Calculated properties

NbAs₂ (No. 12) | GGA-PBEsol | lattice constant a: 9.334 Å | lattice constant b: 3.362 Å | lattice constant c: 7.770 Å | density: 7.591 g/cm³ | mean distance to the nearest neighbour: 2.597 Å | β of the conventional cell: 119.4 °; vs lab value: a = 9.356, c = 7.797 Å (monoclinic C12/m1, powder XRD, on the paper's own axes), density = 7.41 g/cm³ (monoclinic)
GaAlO3 (R3c), Zn substituting for Ga, 1 in 8 | GGA-PBE | lattice constant a: 4.944 Å | lattice constant c: 13.36 Å | mean distance from the doped site to its 6 nearest neighbours: 2.096 Å | change in volume per atom: 0.452 %